Computed values

Compound; Symmetry; Case; Theory; Remark; Result; lab value
Ru₂Si₂Y; #69; -; PET-OMAD-S (machine-learned potential); -; bulk modulus B_0 147 GPa; -
CN₂NbZr₂; #164; in the Zr₂VCN₂ lattice; r2SCAN; -; "mean distance to the closest neighbouring atom 2.228 angstrom; mean Nb-site bond distance (CN = 6) 2.195 angstrom"; -
AsCNbTi; #123; -; AM05; -; ΔH_f -0.23 eV atom⁻¹; -
NbRu2Al; Fm-3m; -; PBEsol; -; ΔH_f -0.64 eV atom⁻¹; -
AsB₃N₂; #119; -1% [100] uniaxial strain; GFN1-xTB (tight binding); -; calculated min. direct gap 3.355 eV; -
AsB₂Sb; #115; (100) plane strained biaxially by +3%, remaining dimensions unchanged; rev-vdW-DF2; -; calculated bandgap energy 0.70 eV; -
ordered Mg₀.₅Zn₀.₅O; #160; (0001)-plane biaxial strain: +0.75%; PET-MAD-S 1.6 (machine-learned potential); -; "strain energy per atom 1.203 meV per atom; average of the two in-plane principal stresses (tension taken as positive) 2.058 GPa"; -
B₂NP; #115; -; LDA; -; m_e* 0.25 mₑ; -
ordered AlP₀.₅As₀.₅; #156; (112̄0) plane strained biaxially by +2.4%, remaining dimensions unchanged; r2SCAN; -; "directional harmonic mean hole mass ⟨1/m_h*⟩⁻¹ 0.338 mₑ; strain energy per atom 15.03 meV per atom; average of the two in-plane principal stresses (tension taken as positive) 4.410 GPa"; -
NaCl-type yttrium monosulfide; -; -; PET-OMAD-S (machine-learned potential); -; volume 20.3 Å³/atom; volume 20.65 Å³/atom (diffraction)
ordered Mg₀.₅Cd₀.₅Ag; #225; in the MgAg₂Zn lattice; PBEsol; -; "mean distance to the closest neighbouring atom 2.761 angstrom; mean Cd-site bond distance (CN = 8) 2.761 angstrom"; -
ordered Mg₀.₅Zn₀.₅Se; #166; (0001)-plane biaxial strain: -1%; HSEsol; -; calculated bandgap energy 1.11 eV; -
MoRu; #166; in the RuRh lattice; PBEsol; without LO-TO splitting; top zone-centre optical mode 206 1/cm; -
rutile GeO2; P42/mnm; -3.6% biaxial strain in the (001) plane, other dimensions held; PBE; without LO-TO splitting; top zone-centre optical mode 854 1/cm; unstrained GeO2 (rutile, P42/mnm): highest zone-centre phonon 870 cm⁻¹ (B2g Raman)
AuGeLa; #186; (0001)-plane biaxial strain: +0.75%; r2SCAN+SOC; doubtful; N(E) within ~0.2 eV of E_F 0.177 states/eV per atom; -
simple cubic bismuth; -; -; PBE; doubtful; "N(E) within ~0.4 eV of E_F 0.635 states/eV per atom; structural energy difference relative to the R3̄m form 53.45 meV per atom"; -
LaZn; #221; -; PBEsol; -; volume 25.1 Å³/atom; volume 26.37 Å³/atom (diffraction)
rock-salt barium sulphide; -; (001)-plane biaxial strain: +1%; r2SCAN; doubtful; m_e* 0.45 mₑ; -
indium(III) phosphide (InP); -; (001) plane strained biaxially by +1.5%, remaining dimensions unchanged; HSE06@PBE; -; calculated bandgap energy 1.09 eV; unstrained InP (F-43m): band gap 1.29 eV (298 K)
GeSi3; P3m1; +0.8% biaxial strain in the (0001) plane; r2SCAN; -; m_e* 0.28 mₑ; -
O3-NaO₂Rh; -; -; PBE; -; m_e* 0.87 mₑ; -
hcp Mg; P63/mmc; -; PET-OMAD-S (machine-learned potential); without LO-TO splitting; top zone-centre optical mode 251 1/cm; highest zone-centre phonon 241 cm⁻¹ (hcp, 290 K, Γ3+ mode, from force-constant fit to measured phonon data)
CsCl; R-3m; -; PET-OMAD-S (machine-learned potential); -; bulk modulus B_0 18 GPa; CsCl (CsCl type, Pm-3m): bulk modulus 18.2 GPa
aluminium niobate (AlNbO₄); #15; -; PET-OMAD-S (machine-learned potential); -; bulk modulus B_0 223 GPa; -